DFT results

| compound | symmetry | case | functional | remark | result | expt. |
|---|---|---|---|---|---|---|
| orthorhombic lead iron tantalate (Pb<sub>2</sub>FeTaO<sub>6</sub>) | No. 25 | - | DFT (r2SCAN) | not the ground state | maximum spin magnetic moment on a single atom 4.123 Bohr magnetons | Pb2FeTaO6 (alloy, R3m): ordered moment = 3.08 μB (for Fe, 10 K, neutron powder diffraction) |
| orthorhombic Ca2 Co1 Cu1 O4 | No. 71 | ordered Immm structure with 100% unlike-atom pairs | hybrid DFT (HSE06) | doubtful: it includes the strain energy of another functional's geometry | heat of formation -1.87 eV atom⁻¹ | - |
| tetragonal Cd1 Mg1 Y6 Zn4 | No. 123 | - | DFT (LDA) | doubtful: it includes the strain energy of another functional's geometry | heat of formation -0.34 eV atom⁻¹ | - |
| rhombohedral double perovskite Ba<sub>2</sub>BiSbO<sub>6</sub> | - | +1% (0001) biaxial strain | hybrid DFT (HSE06) | - | average volume per atom 15.8 Å3/atom | unstrained Ba2BiSbO6 (R-3): volume = 15.66 Å³/atom (diffraction) |
| Sc5MnPd4 | P4/mmm | spins alternating (100) planes | DFT (PBEsol) | - | density of states within about 0.4 eV of the Fermi energy 0.831 states/eV per atom | - |
| Bi2S3O10 | C2/c | - | hybrid DFT (HSE06) | - | calculated minimum direct band gap 5.068 eV | - |
| trigonal Cd3 S1 Sn1 Te3 | No. 156 | -1.6% (11-20) biaxial strain | DFT (PBEsol) | - | average volume per atom 32.4 Å3/atom | - |
| rhombohedral Ga2 In5 P1 Sb6 | No. 160 | +1% (0001) biaxial strain | DFT (PBEsol) | - | average volume per atom 32.0 Å3/atom | - |
| trigonal Ir3 Mo1 Si5 | No. 156 | - | PBEsol+DMFT | - | maximum dynamically screened moment of a d shell in the paramagnetic state 0.000 Bohr magnetons; maximum short-time (τ = 0) d-shell moment 1.742 Bohr magnetons; QP mass enhancement 1.018 | - |
| rhombohedral Al1 La2 O6 Y1 | No. 148 | - | SevenNet-0 (machine-learned potential) | - | heat of formation -3.35 eV atom⁻¹ | - |
| tetragonal Au1 Cu6 Pd2 Pt3 | No. 107 | +3% biaxial (100) strain at constant perpendicular cell length | SG4 | - | calculated energy band gap 0.00 eV | - |
| monoclinic Mg2 Ni2 Si3 | No. 12 | at a pressure of 2 GPa | DFT (r2SCAN) | - | distance from Si to its farthest first-shell neighbor 2.963 Å; volumetric change -1.599 % | - |